Simulation summary

1. BiOsNb [F-43m, cubic], cell parameters taken from NbOsSb: mTASK calculated smallest direct gap 2.057 eV
2. AlBP$_2$ [P-4m2, tetragonal]: TPSSh calculated smallest direct gap 1.428 eV
3. CdAu$_2$SiSe$_4$ [I-42m, tetragonal]: LMBJ calculated smallest direct gap 0.381 eV
4. Cu$_2$AgAsSe$_4$ [I-42m, tetragonal]: HISS (remark: doubtful) calculated smallest direct gap 1.181 eV
5. ordered AlP$_{0.8}$Sb$_{0.2}$ [I-4, tetragonal], under biaxial strain of -4.5% in the (001) plane, other dimensions fixed: B1WC calculated smallest direct gap 2.039 eV
6. AlInS$_3$ [C2/m, monoclinic]: r2SCAN+D3(BJ) calculated smallest direct gap 1.979 eV
7. SnAg$_2$MgS$_4$ [P-42m, tetragonal], -2% isotropic strain within the (001) plane: HSE06 calculated smallest direct gap 1.694 eV, energy relative to the unstrained cell 3.323 meV/atom, mean in-plane stress, positive in tension -1.123 GPa
8. Rb2SeI6 [Fm-3m]: PBEsol calculated smallest direct gap 0.913 eV
9. YSH [P-6m2], +1.6% biaxial strain in the (11-20) plane: r²SCAN calculated smallest direct gap 2.530 eV
10. Mg2AsP7 [P1], -2% biaxial strain in the (001) plane: HSE06 calculated smallest direct gap 1.151 eV, energy relative to the unstrained cell 6.129 meV/atom, mean in-plane stress, positive in tension -2.507 GPa
11. AlGa$_2$N$_2$P [Imm2, orthorhombic]: r²SCAN calculated smallest direct gap 0.687 eV
12. half-Heusler IrTiAs [F-43m, cubic], +0.5% isotropic strain within the (001) plane: r²SCAN calculated smallest direct gap 1.063 eV
13. barium selenide [R3m, rhombohedral]: HSE06 calculated smallest direct gap 3.263 eV [experiment: BaSe (NaCl type, Fm-3m): smallest direct gap 3.66 eV (single crystal, 2 K, direct gap at X point)]
14. iodine trichloride [P-1, triclinic], at 4 GPa: HISS calculated smallest direct gap 3.149 eV
15. CaSrGe [F-43m, cubic], cell parameters taken from SrCaSi: HSE06 calculated smallest direct gap 0.908 eV
16. ordered InP$_{0.4}$As$_{0.6}$ [C2, monoclinic]: HSE06 calculated smallest direct gap 0.765 eV [experiment: InP0.4As0.6 (alloy, F-43m): band gap 0.79 eV (film, 77 K, photoluminescence)]
17. MgZnCdBeSe4 [I-4]: r²SCAN calculated smallest direct gap 2.416 eV
18. β-zirconium molybdate, +2% uniaxial strain parallel to [100]: evGW@r2SCAN calculated smallest direct gap 5.300 eV
19. lithium indium telluride [P-3m1, trigonal], at 6 GPa: HSE06 calculated smallest direct gap 1.661 eV [experiment: LiInTe2 (tetragonal, I-42d) at ambient pressure: band gap 1.5 eV (direct)]
20. ZnBa$_2$O$_3$ [Immm, orthorhombic], cell parameters taken from Sr$_2$ZnO$_3$: HSE06 calculated smallest direct gap 1.673 eV
21. Cs$_2$GeSeTe [P2$_1$/m, monoclinic]: DD-RSH-CAM calculated smallest direct gap 2.226 eV
22. ZnGaAsO [Pca21]: HSE06 calculated smallest direct gap 1.225 eV, hole mass (harmonic mean over directions) 1.067 m_e, shear modulus (Hill average) 42.63 GPa, Young's modulus (Hill average) 110.2 GPa, Poisson's ratio (Hill average) 0.293, longitudinal speed of sound in a polycrystal 5.091 km/s
23. NbTl$_2$RbSe$_4$ [I-42m, tetragonal], at 1 GPa: WC calculated smallest direct gap 1.966 eV
24. MgIn2SeS3 [P1], +3.6% uniaxial strain along [100], other dimensions held: HSE06 calculated smallest direct gap 2.703 eV
25. TiZr$_2$S$_3$H$_3$I$_3$ [Cm, monoclinic]: HSE06+D3(BJ) calculated smallest direct gap 2.257 eV, hole mass (harmonic mean over directions) 1.372 m_e, shear modulus (Hill average) 36.09 GPa, Young's modulus (Hill average) 89.09 GPa, Poisson's ratio (Hill average) 0.234
26. SnZn$_2$SiN$_4$ [I-4, tetragonal], -2% isotropic strain within the (001) plane: HSE06 calculated smallest direct gap 2.899 eV
27. cubic Ca2Sn [Fm-3m]: PBEsol calculated smallest direct gap 0.655 eV [experiment: Ca2Sn (Pnma): band gap 0.9 eV (298 K)]
28. MgSiAs2 [Pna21]: HSE06 calculated smallest direct gap 2.306 eV [experiment: MgSiAs2 (I-42d): band gap 1.83 eV]
29. Ag2GaAlO4 [P-3m1]: PBEsol0 calculated smallest direct gap 4.497 eV
30. LaAuO2 [R-3m], at 4 GPa: HISS calculated smallest direct gap 4.094 eV
31. Na$_2$CsSb [R-3m, rhombohedral]: HSE06 calculated smallest direct gap 0.850 eV
32. AgIn2PSe2 [I-4m2]: HSE12s calculated smallest direct gap 0.971 eV